Simulation summary

Co4 Sb1 Sc5 (P4/mmm) (AFM, alternating (110) planes) was studied in MS-PBEl, where its calculated band gap equals 0.00 eV. Within LAK, Ba1 Ga2 O7 P2 (R32) (remark: doubtful: the cell's symmetry or starting geometry may have kept it from a lower structure) is found to have a calculated band gap of 3.88 eV. Mo3Se2S2Te2 (Cm) (at 3 GPa) was studied in Hartree-Fock (remark: doubtful: the k-points may have missed a band edge, or a crossing of bands), where its calculated band gap equals 5.27 eV. Au3 Mn2 (I4/mmm) ((001)-plane biaxial strain: +2%) was studied in DFT-PBEsol, where its calculated band gap equals 0.00 eV. Within HISS+SOC, C7H3F2As (P21/m) is found to have a calculated band gap of 3.13 eV. WO3 (P6322) was studied in WC, where its calculated band gap equals 1.24 eV. In experiments on WO3 (γ, monoclinic I), the band gap is 2.6 eV (298 K). Cs2ScAgCl6 (Fm-3m) was studied in DFT-PBEsol, where its calculated band gap equals 3.16 eV. Pt3 S4 Se4 Zr1 (P3m1) (external pressure of 1 GPa) was studied in HSE06+D3(BJ), where its calculated band gap equals 0.00 eV. La2SiO5 (C2/c) (-1.5% biaxial strain in the (001) plane) was studied in DFT-r2SCAN, where its calculated band gap equals 4.52 eV. When La2SiO5 (P21/c) is measured, the optical gap is 4.94 eV (undoped, indirect Tauc plot, diffuse reflectance). Within HSE06+D3(BJ), C10H11NTe (P-1) (external pressure of 1 GPa) is found to have a calculated band gap of 3.63 eV. SrMg2Te3 (P-3m1) was studied in DFT-r2SCAN, where its calculated band gap equals 1.61 eV. Within r²SCAN+rVV10, Br4 Cd2 I4 Pb1 Sn1 (P-1) ((100)-plane biaxial strain: +2.25%) is found to have a calculated band gap of 2.38 eV. C16H11N3 (P-1) (external pressure of 4 GPa) was studied in PBE0, where its calculated band gap equals 2.89 eV. C1 Cd1 N2 (R-3m) was studied in HSE12, where its calculated band gap equals 4.03 eV. Within DD-RSH-CAM, H6 Pd1 Rb2 (Fm-3m) is found to have a calculated band gap of 6.31 eV. Li1 Nb13 O33 (C2/m) was studied in DFT-HSE06, where its calculated band gap equals 3.29 eV. Ar (R-3m) was studied in HISS, where its calculated band gap equals 11.08 eV. Measurements on Ar (Fm-3m) find a band gap of 14.15 eV. CN2OSe2 (P212121) (at 4 GPa) was studied in sX-LDA, where its calculated band gap equals 0.88 eV. O8 Si2 Sn1 Zr1 (I-4) ((001)-plane biaxial strain: +1.5%) was studied in MS-B86bl, where its calculated band gap equals 3.07 eV. Within DFT-HSE06, As1 Co1 Pd1 (P4/nmm) (constrained to the CoCuAs lattice) is found to have a calculated band gap of 0.00 eV. C4H7BrINS2 (Cc) (external pressure of 12 GPa) was studied in HSE06+D3(BJ), where its calculated band gap equals 3.21 eV. As2 Cu1 O6 (P-1) (uniaxially strained by -2.4% along [010]) was studied in r²SCAN+D3(BJ), where its calculated band gap equals 1.60 eV. Within r²SCAN+D3(BJ), Ga7 In1 S3 Se5 (P3m1) ((0001)-plane biaxial strain: -4.5%) is found to have a calculated band gap of 1.89 eV. Ag2 Br5 Hf1 I1 (I4mm) was studied in DFT-HSE06, where its calculated band gap equals 2.87 eV.